YSc3C2 (R-3m) | PET-MAD-S 1.6 (machine-learned potential) | volume 19.0 Å³/atom
tetragonal Pt$_{2}$SiTi$_{3}$ (#123) | PET-OMat-S (machine-learned potential) | elastic constant C44 78.51 GPa | Poisson's ratio (Hill average) 0.313 | longitudinal speed of sound in a polycrystal 5.054 km/s | transverse speed of sound in a polycrystal 2.639 km/s | elastic Debye temperature 355.2 K
orthorhombic Cd$_{2}$Se$_{3}$Zn (#36), cell parameters taken from Cd$_{2}$ZnS$_{3}$ | r2SCAN+rVV10 | computed band gap 1.59 eV; vs expt.: unstrained Cd2Se3Zn (alloy, P63mc): band gap 1.99 eV (295 K, photoluminescence)
cubic Al$_{8}$NiRh$_{3}$ (#221) | r2SCAN meta-GGA | density 5.005 g/cm³ | mean distance to the nearest neighbour 2.475 Å | lattice constant a 5.784 Å | mean distance from the Rh site to its 8 nearest neighbours 2.520 Å
rhombohedral InLiS$_{2}$ (#166) | LAK | computed smallest direct gap 2.653 eV; vs expt.: InLiS2 (Pna21): band gap 3.57 eV (298 K)
NaLiAu2F8 (C2/m), +1.2% biaxial strain in the (001) plane | DFT (PBEsol) (remark: without LO-TO splitting) | top optical phonon 594 cm-1
orthorhombic ordered Sn$_{0.5}$Ge$_{0.5}$S$_{0.5}$Se$_{0.5}$ (#31) | DFT-LDA | hole mass (harmonic mean over directions) 0.291 m_e | shear modulus (Hill average) 24.86 GPa | Young's modulus (Hill average) 61.83 GPa | Poisson's ratio (Hill average) 0.244
monoclinic ordered Ba$_{0.5}$Sr$_{0.5}$Ta$_{2}$O$_{6}$ (#10) | r2SCAN meta-GGA | hole mass (harmonic mean over directions) 1.764 m_e | highest zone-centre vibration of the computed cell 848.0 cm⁻¹
cubic AlCuRu$_{2}$ (#225) | r2SCAN+rVV10 | energy of formation -0.09 eV/atom
cubic AgMo$_{6}$Pt (#200) | PET-OMAD-S (machine-learned potential) | volume 15.3 Å³/atom
W2Al2S7O (Imm2) | r2SCAN meta-GGA | volume 18.6 Å³/atom
trigonal InS$_{3}$Sn (#162) | SCAN (remark: doubtful: it includes the strain energy of another functional's geometry) | energy of formation -0.45 eV/atom
tetragonal Fe$_{2}$RuZn$_{3}$ (#123) | DFT (PBEsol) | energy of formation 0.10 eV/atom
Cd2Zn4S5Se (R3m) | PET-MAD-S 1.6 (machine-learned potential) | lowest optical phonon at the zone centre (negative if imaginary) 28.63 cm⁻¹
PdAu7 (Fm-3m) | HSE06 hybrid DFT | volume 17.2 Å³/atom
monoclinic Na$_{2}$O$_{3}$Ti (#15) | SevenNet-l3i5 (machine-learned potential) | energy of formation -2.45 eV/atom; vs expt.: Na2O3Ti (phase not stated): formation enthalpy -380 kcal/mol, or -2.746 eV/atom (298 K)
monoclinic Ba$_{2}$BrClO$_{2}$Zn (#8) | r2SCAN meta-GGA | computed band gap 4.41 eV
tetragonal CrTa$_{2}$Ti (#123) | SevenNet-l3i5 (machine-learned potential) (remark: without LO-TO splitting) | top optical phonon 212 cm-1
monoclinic Ge$_{3}$O$_{4}$ (#14), +1.5% uniaxial deformation along [001], cell otherwise fixed | GLLB-SC | computed band gap 3.91 eV
monoclinic F$_{6}$K$_{3}$NaRb$_{2}$ (#5) | DFT (PBEsol) (remark: doubtful: the cell and its end members may not have kept one structure) | energy of mixing from RbNa2F3 and RbK2F3 in the Immm structure 12.11 meV/atom
InNbO4 (F-43m) | MS2 | computed smallest direct gap 4.772 eV
SnGeSi4 (P3m1), at 2 GPa | r2SCAN meta-GGA | volume 22.2 Å³/atom
Si2Se3 (R-3m), on the lattice of Ge2Se3 | r2SCAN+rVV10 (remark: without LO-TO splitting) | top optical phonon 380 cm-1
tetragonal Br$_{4}$Rb$_{2}$Se (#139), (110) in-plane biaxial strain of +2% | DFT (PBEsol) | energy relative to the unstrained cell 1.628 meV/atom | mean in-plane stress, positive in tension 0.343 GPa
orthorhombic Cu$_{2}$GeS$_{2}$Te (#44) | SevenNet-l3i5 (machine-learned potential) (remark: without LO-TO splitting) | top optical phonon 321 cm-1
cubic AlBa$_{2}$O$_{6}$Ta (#225) | SevenNet-0 (machine-learned potential) | lowest optical phonon at the zone centre (negative if imaginary) 125.8 cm⁻¹
tetragonal NY$_{2}$ (#141) | PET-OMat-S (machine-learned potential) | energy of formation -1.13 eV/atom
orthorhombic ordered Ga$_{0.2}$Al$_{0.8}$P$_{0.2}$As$_{0.8}$ (#44), under 6 GPa | PET-OMAD-S (machine-learned potential) | volume 20.8 Å³/atom
orthorhombic Cu$_{2}$S$_{3}$Si (#44) | r2SCAN meta-GGA | lattice constant a 3.634 Å | lattice constant b 10.92 Å | lattice constant c 5.274 Å | density 3.990 g/cm³ | mean distance to the nearest neighbour 2.182 Å; vs expt.: Cu2S3Si (tetragonal): density 3.63 g/cm³ (300 K, low-temperature allotrope)
tetragonal HfPtRhSi (#119), cell parameters taken from HfRhPtAl | r2SCAN meta-GGA | density of states within about 0.2 eV of the Fermi level 0.944 states/eV per atom | mean Fermi velocity 2.173 10⁵ m/s | Drude plasma energy (mean over directions) 3.531 eV | resistivity times mean free path, ρλ (mean over directions) 10.61 10⁻¹⁶ Ω m² | resistivity times mean free path, ρλ (along c) 9.844 10⁻¹⁶ Ω m²
trigonal Se (P3121), +1.5% uniaxial strain along [1-100], other dimensions held | r2SCAN+rVV10 (remark: doubtful: it relaxed to a cell whose proportions differ from the given one's by over 8%) | computed smallest direct gap 1.255 eV; vs expt.: unstrained Se (P3221): smallest direct gap 1.95 eV (at an unstated temperature)
InAlAsSb (Pmm2), -3.6% biaxial strain in the (100) plane, other dimensions held | GW (G₀W₀@HSE06) | computed smallest direct gap 1.401 eV